Ni5 V1 [C2/m], +1.5% axial strain in the [001] direction; DFT (r2SCAN); longest Ni bond length in the first coordination shell 2.527 Å
Cd6 O8 Ti1 [Fm-3m]; DFT (r2SCAN); ΔEf -1.64 eV per atom
alpha-N [Pa-3], at 4.5 GPa; r2SCAN+rVV10; cell volume per atom 14.0 Å³/atom
Al2 Ga1 In3 N6 [P3m1]; DFT (r2SCAN) (remark: without LO-TO splitting); highest Γ-point phonon frequency 805 cm^-1
N1 S3 Y4 [I4/mmm]; HSE12s; electronic DOS in a window of about ±0.2 eV centered on the Fermi energy 0.318 states/eV per atom
Al2 B4 Hf3 [R32]; hybrid DFT (HSE06); cell volume per atom 12.4 Å³/atom
Cs1 I3 Zn1 [Cmc21]; revM06; theoretical band-gap energy 5.70 eV
C1 N2 Nb3 Ru1 [Imm2]; PET-MAD-S 1.6 (machine-learned potential); lowest optical phonon frequency at Γ (imaginary shown as negative) -107.3 cm^-1
Ba4SnSiS8 [Pm]; DFT (PBEsol); theoretical minimum direct energy gap 2.217 eV
Ir1 Li1 Nb1 [P-62m]; DFT (PBEsol); single-crystal elastic constant C44 35.84 GPa; ν (Hill average) 0.358; longitudinal sound velocity vl (polycrystalline) 4.767 km s⁻¹; transverse sound velocity vt of the polycrystalline aggregate 2.242 km s⁻¹; Debye temperature from elastic constants 308.4 K
P1 S4 Sc4 [I4/m]; TM; ΔEf -1.88 eV per atom
MgGa2Se2STe [P1]; DFT-LDA; me* 0.17 m_0
L12 Ni3Ge [Pm-3m], -1.5% biaxial strain in the (111) plane; CHGNet 0.3.0 (machine-learned potential); strain energy 3.320 meV atom⁻¹; mean in-plane stress σ∥ (positive = tensile) -2.964 GPa
S1 Y2 [P63mc]; r2SCAN+SOC; electronic DOS in a window of about ±0.2 eV centered on the Fermi energy 0.818 states/eV per atom
Cu1 Ru2 [I4/mmm], same cell size and shape as Ru2Pt; PBEsol+DMFT; maximum PM-phase persistent d-shell moment 0.165 Bohr magnetons; instantaneous d-shell moment (maximum over sites) 1.614 Bohr magnetons; quasiparticle mass enhancement 1/Z 1.242
ordered Ba0.25Ca0.75O [Cmmm]; r2SCAN+rVV10; theoretical minimum direct energy gap 3.211 eV
Ag1 Mg1 Rb1 Te2 [I-4m2], -1% axial strain in the [001] direction; mBEEF; theoretical minimum direct energy gap 2.192 eV
Au2 Cu3 Sn1 [C2/m]; DFT (PBEsol) (remark: doubtful: the cells may differ in a second way, such as a distortion that only some of them made, so their differences needn't come from the stated change); highest zone-center phonon frequency of the computed cell 196.3 cm^-1
HfTa3In8 [I4/mmm]; DFT (PBEsol); theoretical band-gap energy 0.00 eV
F6 Hf1 Rb1 Tl1 [P312], same cell size and shape as CsTlHfF6; DFT (PBEsol); lowest optical phonon frequency at Γ (imaginary shown as negative) 13.69 cm^-1; average high-frequency dielectric constant 2.091; zero-frequency electronic refractive index (directional average) 1.446; ne − no -0.095
HfPbO4 [I41md]; DFT (r2SCAN) (remark: doubtful); theoretical density 9.361 g/cc; average nearest-neighbor distance ⟨dNN⟩ 2.098 Å
Li4SnSiS6 [Cm]; DFT (r2SCAN); theoretical density 2.422 g/cc; average nearest-neighbor distance ⟨dNN⟩ 2.273 Å; unit-cell parameter a 6.829 Å; lattice parameter b 11.86 Å; lattice parameter c 6.214 Å; angle between the a and c axes of the conventional cell 90.62 degrees
HfWCu [P4/nmm]; DFT (r2SCAN) (remark: without LO-TO splitting); highest Γ-point phonon frequency 216 cm^-1
At2 Ba1 Cd1 H2 O2 [Cm]; hybrid DFT (HSE06); theoretical density 5.637 g/cc; average nearest-neighbor distance ⟨dNN⟩ 1.829 Å; unit-cell parameter a 13.46 Å; lattice parameter b 4.592 Å; lattice parameter c 7.117 Å; angle between the a and c axes of the conventional cell 109.4 degrees
MnPt2 [Immm]; DFT-LDA (remark: not the ground state); theoretical band-gap energy 0.00 eV
Al3 As1 In1 N2 P1 [P1]; r2SCANh; cell volume per atom 16.1 Å³/atom
YNb2Ge2 [I4/mmm]; DFT (PBEsol); free-carrier plasma energy averaged over all directions 4.114 eV; ab-plane unscreened plasma frequency 4.572 eV; ρ0λ averaged over transport directions 19.14 10⁻¹⁶ Ω m²; in-plane ρλ product 16.29 10⁻¹⁶ Ω m²; c-axis resistivity–mean free path product 29.46 10⁻¹⁶ Ω m²
Bi1 Ti1 Zn1 [I4/mmm], +3.6% [110]/[001] shear strain; DFT-LDA; electronic DOS in a window of about ±0.2 eV centered on the Fermi energy 0.689 states/eV per atom
ordered Mg0.5Cd0.5S0.5Te0.5 [P3m1], +1% [0001] uniaxial strain, lateral dimensions fixed; DFT (r2SCAN) (remark: without LO-TO splitting); highest Γ-point phonon frequency 339 cm^-1
Ba2SrPbTe2S2 [P2/m]; vdW-DF-cx; ΔEf -1.70 eV per atom
Ir2SiGe3 [Pm]; PET-OMat-S (machine-learned potential); transverse sound velocity vt of the polycrystalline aggregate 2.414 km s⁻¹; Debye temperature from elastic constants 312.1 K
BaAu2Sn2 [P21/m]; HSE03+SOC; cell volume per atom 26.2 Å³/atom; vs experiment: BaAu2Sn2 (P4/nmm): volume = 25.76 Å³/atom (273 K, diffraction)